## LuAlO₃ (P2₁/m, no. 11)
LDA results
mean atomic volume: 13 Å³ per atom

## Ge2SnS2Se (Cm)
PBEsol results
mean atomic volume: 22 Å³ per atom

## YGaSe₂ (Pm, no. 6)
PBEsol results
mean atomic volume: 21 Å³ per atom

## B₂PSb (R3m, no. 160), (0001) plane strained biaxially by +1.5%
PBEsol results
mean atomic volume: 15 Å³ per atom

## HfZrN₂O (I4mm, no. 107), +1% uniaxial strain parallel to [110]
BEEF-vdW results
mean atomic volume: 18 Å³ per atom

## CaAl₂GaSi (I4mm, no. 107)
r²SCAN results
mean atomic volume: 19 Å³ per atom

## AgHfZn₄ (P6/mmm, no. 191)
r²SCAN results
mean atomic volume: 16 Å³ per atom

## Sr₃PN (Cm, no. 8)
PBEsol results
mean atomic volume: 27 Å³ per atom

## Ga3As3Te4Se2 (P-1)
HSE06 results
mean atomic volume: 25 Å³ per atom

## Ge₃Si (P-4m2, no. 115), +1.5% uniaxial strain parallel to [001]
GFN1-xTB (tight binding) results
mean atomic volume: 24 Å³ per atom

## Ga2TaAsO8 (Cmmm), -1.2% biaxial strain in the (010) plane
r²SCAN+D3(BJ)-ATM+SOC results
mean atomic volume: 10 Å³ per atom

## Rh₃Zn₂Sb (P-3m1, no. 164)
r²SCAN+SOC results
mean atomic volume: 15 Å³ per atom

## Ni₂AgGa (I4/mmm, no. 139)
PET-OMat-S (machine-learned potential) results
mean atomic volume: 13 Å³ per atom

## MgTiCu₄In₂ (P4/mmm, no. 123)
HSE06 results
mean atomic volume: 16 Å³ per atom

## Ca₆Ni₃Pd₂Rh (Immm, no. 71)
PBEsol results
mean atomic volume: 20 Å³ per atom

## double perovskite MgLa₂GeO₆, pressure: 5 GPa
r²SCAN results
mean atomic volume: 11 Å³ per atom

## MgZnS2 (P3m1), +1.2% biaxial strain in the (0001) plane
PBEsol results
mean atomic volume: 21 Å³ per atom

## CaRhSi (P4/nmm)
PBEsol results
mean atomic volume: 19 Å³ per atom

## Co₂AlGa₂ (P-3m1, no. 164)
rSCAN results
mean atomic volume: 13 Å³ per atom

## BeCu₂GeTe₄ (I-4, no. 82)
PET-OMat-S (machine-learned potential) results
mean atomic volume: 26 Å³ per atom

## NiAu₃ (P6₃/mmc, no. 194)
WC results
mean atomic volume: 16 Å³ per atom

## hcp Rh (P63/mmc)
LDA results
mean atomic volume: 13 Å³ per atom
expt.: Rh (Fm-3m): volume 13.75 Å³/atom (diffraction)

## RbKLi₂Se₂ (P4mm, no. 99), (110) plane strained biaxially by -1.5%
r²SCAN results
mean atomic volume: 25 Å³ per atom

## BaSr₂O₃ (P-3m1, no. 164)
r²SCAN results
mean atomic volume: 19 Å³ per atom

## TiNH (F-43m, no. 216)
PET-OMat-S (machine-learned potential) results
mean atomic volume: 8 Å³ per atom

## ZrIr2Zn (Fm-3m)
r²SCAN results
mean atomic volume: 16 Å³ per atom

## PtNi₅ (P-6m2, no. 187), (0001) plane strained biaxially by -1.5%
r²SCAN results
mean atomic volume: 11 Å³ per atom

## SiTe₂ (I-42d, no. 122)
r²SCAN results
mean atomic volume: 35 Å³ per atom

## NbSb₄ (C2/c, no. 15)
PET-OMat-S (machine-learned potential) results
mean atomic volume: 29 Å³ per atom

## Ag₂InGaF₆ (C2/m, no. 12)
r²SCAN results
mean atomic volume: 14 Å³ per atom

## PdPtSn₄ (P4/mmm, no. 123)
HSE06 results
mean atomic volume: 22 Å³ per atom

## Au₂ZnGeS₃Te (Cm, no. 8)
PBEsol results
mean atomic volume: 22 Å³ per atom